DFT results

CdSnAsP (space group Cc, monoclinic), start: r²SCAN by G₀W₀@r2SCAN -> minimum direct gap from r²SCAN-based G₀W₀ 0.64 eV, smallest vertical gap minus band gap by single-shot GW on r2SCAN orbitals 0.00 eV
AgCuZnSnTe4 (space group I-4, tetragonal) by hybrid DFT (HSE06) -> theoretical minimum direct band gap 0.44 eV
clinoenstatite (MgSiO3) (space group P2_1/c, monoclinic), interstitial zinc atom by r2SCAN, against HSE06's band edges -> E_C − E_D 1.95 eV, acceptor transition level relative to the valence band maximum 6.34 eV, deepest defect level measured from the nearest band edge 1.95 eV
La4Co3O9 (space group Pnma, orthorhombic) by DFT (r2SCAN) -> bulk elastic modulus 134 GPa
B1 PbSe by DFT (r2SCAN) -> G 30 GPa, E-modulus 74 GPa [measured: shear modulus = 26.2 GPa (isotropic average of measured elastic constants), Young's modulus = 64.3 GPa (polycrystal, resonant ultrasound spectroscopy)]
HfTaSi (space group Fmmm), (131) surface by DFT (r2SCAN) -> electron work function 4.19 eV
CdAlAsSe (space group R3m, rhombohedral) by r2SCAN+rVV10 -> ρ 4.86 g cm⁻³, E_compound − E_competing phases 10 meV atom⁻¹, cohesive energy 3.36 eV atom⁻¹
chalcopyrite ZnGeP2 (space group I-42d) by hybrid DFT (HSE06) -> theoretical minimum direct band gap 2.01 eV, theoretical band gap in the presence of spin-orbit coupling 1.86 eV [measured: smallest direct gap = 2.37 eV (chalcopyrite, 300 K, A transition, pseudodirect material), band gap = 2.0 eV (single crystal, absorption edge and electroreflectance)]
alpha-NiS (space group P6_3/mmc, hexagonal), interstitial chlorine atom by DFT (r2SCAN) -> binding energy for single-Cl insertion -3.87 eV, change in cell volume induced by one extra chlorine atom 26.7 Å^3, difference in total cell magnetic moment (with minus without one interstitial Cl atom) 0.93 μB
Na4Ni5O10 (space group P-1), (120) surface by r2SCAN+U+rVV10 -> specific surface energy 0.86 J/m²
NiGa7Si8O28 (space group P1, triclinic), (10-1) facet by DFT (r2SCAN) (remark: may be polar) -> specific surface energy 0.98 J/m²
SrMg4Ag (space group Pmma, orthorhombic), (101) facet by DFT (r2SCAN) -> specific surface energy 0.73 J/m²